Computed values

Q: What does DFT-PBEsol give for the (11-20) surface of HfTiN2 (P-6m2) (6.1 Å film)?
A: The mean NN distance is 2.031 angstrom, the extent of the slab's atomic coordinates along the surface normal is 4.574 angstrom and the shortest interatomic distance is 1.950 angstrom.

Q: What does DFT-PBEsol give for w-BN (P63mc)?
A: The ε∞ (isotropic average) is 4.644, the long-wavelength refractive index n∞ averaged over polarisation directions is 2.155 and the ne − no is 0.037.
As measured, BN (cubic) has an electronic permittivity of 4.5 (polycrystal, 298 K, hot-pressed compact of crystallites, infrared reflectivity oscillator analysis). As measured, BN (hexagonal layered (hBN), P63/mmc) has a size of the birefringence of 0.9 (single crystal, at 250 nm, optically negative, imaging spectroscopic ellipsometry). As measured, BN (phase not stated) has a refractive index of 2.14 (ceramic, at 1e+06 nm, at 300 GHz, partly sample-dependent).

Q: What does HSE03 give for a (110) film of InAs (about 9 Å thick, with Sb for the outermost As)?
A: The calculated band gap is 1.1 eV.

Task: estimate the BLYP+D3(BJ) result for a (100)-oriented surface of CdO3Zn2 (Cmc21) (10.2 Å thick layer).
Answer: EA 4.8 eV